DFT results

Crystal, Symmetry, Case, Theory, Remark, Result, lab value
NbMoPt2, Pmm2, -, DFT-PBEsol, -, DOS near E_F (about ±0.2 eV) 0.516 states/eV per atom; ⟨v_F⟩ 5.084 10⁵ m/s, -
PdCo2Si3, P4mm, -, DFT (LDA), -, net spin moment 0.01 μB/atom, -
Ga4AlPAs4, Cm, +0.75% biaxial strain in the (001) plane, DFT-PBE, -, CBM effective mass 0.07 mₑ, -
Pt2Ge3, Pnma, +1.6% uniaxial strain along [001], DFT-PBEsol, -, V/N 17.4 Å^3/atom, -
Na2InCl3, "P-3m1, No. 164", -, HSE06@PBE, -, calculated bandgap 3.39 eV, -
AgHgAsS3, "Cc, No. 9", -1.5% (001) biaxial strain, DFT-PBEsol, -, V/N 21.2 Å^3/atom, unstrained AgHgAsS3 (Cc): volume = 21.86 Å³/atom (diffraction)
Zr2Al3C4, "P63/mmc, No. 194", -, DFT-PBE, -, DOS near E_F (about ±0.4 eV) 0.112 states/eV per atom, -
NiGaZn2, P4/mmm, -, DFT (LDA), -, DOS near E_F (about ±0.2 eV) 0.345 states/eV per atom; ⟨v_F⟩ 7.933 10⁵ m/s, -
InGa2P3, "Imm2, No. 44", +1% (001) biaxial strain, PET-MAD-S 1.6 (machine-learned potential), -, V/N 22.2 Å^3/atom, -
Mg3ZnS4, Pm-3m, -, DFT-PBEsol, -, V/N 17.0 Å^3/atom, -
BaCd2P2, "P-3m1, No. 164", +0.8% (0001) biaxial strain, DFT-PBE, without LO-TO splitting, highest phonon wavenumber at q = 0 (without LO–TO splitting) 243 cm^-1, "unstrained BaCd2P2 (P-3m1): highest zone-centre phonon = 262 cm⁻¹ (powder, Raman)"
SnGeTe2, "Cm, No. 8", -1.5% (100) biaxial strain, DFT (LDA), doubtful, shortest Te–X distance (X in the first shell) 2.846 Å, -
baddeleyite-type TaNO, -, -, GLLB-SC, -, CBM effective mass 1.01 mₑ, -
MnPtNi6, "P4/mmm, No. 123", -, DFT-PBEsol, -, DOS near E_F (about ±0.2 eV) 1.564 states/eV per atom; spin polarization around the Fermi energy -32.09 %; maximum local spin moment 3.098 μB, -
Na3TaO8, I-42m, -, DFT-PBE, -, calculated minimum direct band gap 2.849 eV, -
HfNbW2Mo2, "Imm2, No. 44", -, PET-MAD-S 1.6 (machine-learned potential), without LO-TO splitting, highest phonon wavenumber at q = 0 (without LO–TO splitting) 319 cm^-1, -
Zr6TiTe2, "P-62m, No. 189", -, DFT (LDA), -, theoretical density 7.533 g/cm3; ⟨d_NN⟩ 2.817 Å; unit-cell edge length a 7.675 Å; unit cell dimension c 3.675 Å; mean bond length between the Ti site and its 6 nearest neighbours 2.644 Å, -
B4SbAs2P, "P-42m, No. 111", -, PET-OMat-S (machine-learned potential), -, bulk modulus B_0 122 GPa, -
Be10ZnCdO12, "P1, No. 1", -, DFT-PBE, -, unit-cell edge length a 5.389 Å; b-axis lattice constant 5.390 Å; unit cell dimension c 7.688 Å; theoretical density 3.922 g/cm3; ⟨d_NN⟩ 1.676 Å; shortest Be–X distance (X in the first shell) 1.569 Å, -
Ga2GeSiO7, "Cm, No. 8", -, SevenNet-l3i5 (machine-learned potential), -, V/N 11.4 Å^3/atom, -
Ge5SiN8, "Pm, No. 6", -2% (100) biaxial strain, HSEsol, -, calculated minimum direct band gap 4.111 eV, -
MoTaS3Se, "P-6m2, No. 187", -, SCAN, -, calculated bandgap 0.00 eV, -
Hg3SeTe2, "P3m1, No. 156", -3.6% strain applied along the [0001] axis, DFT-HSE06, -, calculated bandgap 0.16 eV, -
BiSb, Pm-3m, -, DFT-r2SCAN, -, ⟨v_F⟩ 13.19 10⁵ m/s, -